DFT results

crystal & symmetry & case & method & volume [Å³ per atom] & observed \\
\hline
Ba2 Hf1 Nb1 Se6 & P4/mmm & - & r2SCAN meta-GGA & 27.5 & - \\
Cd2 Cl12 K1 Rb1 Rh2 & C2 & - & r2SCAN meta-GGA & 28.8 & - \\
NbMoPt6 & P4/mmm & -0.5% biaxial strain in the (001) plane & DFT (PBEsol) & 15.2 & - \\
K1 La1 O6 Sn2 & P4/mmm & - & SCAN & 13.4 & - \\
cubic antiperovskite Ca₃SnO & - & -1.5% uniaxial strain along [111] & HSE12s & 22.3 & unstrained Ca3SnO (Pm-3m): volume = 22.59 Å³/atom (diffraction) \\
Ba2 Ge1 Si1 Sr2 & Imma & - & DFT (PBEsol) & 35.4 & - \\
A15 Nb3Si & Pm-3n & - & OFR2 & 16.3 & Nb3Si (Pm-3m): volume = 18.79 Å³/atom (diffraction) \\
Al2 Ba1 O6 Zr1 & P4/mmm & at 10 GPa & rigid-ion Morse (force field) & 10.1 & - \\
Cr1 Hf2 N4 Ti1 & Imma & Imma order with 62% unlike pairs & DFT (PBEsol) & 10.2 & - \\
RhSn4 & P3121 & at 0.5 GPa & PET-OMAD-S (machine-learned potential) & 22.6 & - \\
Sr5Ag & P4/mmm & +1% biaxial strain in the (100) plane & r2SCAN meta-GGA & 47.3 & - \\
Ca3 Fe2 Mg1 O9 & P3̄m1 & - & DFT (PBEsol) & 10.6 & - \\
Ag2 La4 Mg1 Zn1 & R3̄m & -0.5% uniaxial strain along [0001] & r²SCAN+D3(BJ)-ATM & 27.8 & - \\
O3 Pb1 Ru1 & P2₁/m & - & HSE06+D3 & 13.1 & - \\
Ag1 In5 La1 & P4/mmm & -1.5% biaxial strain in the (001) plane & HSE06 hybrid DFT & 25.6 & - \\
Cd6 S5 Te1 & R3 & at 1.5 GPa & r2SCAN meta-GGA & 26.2 & - \\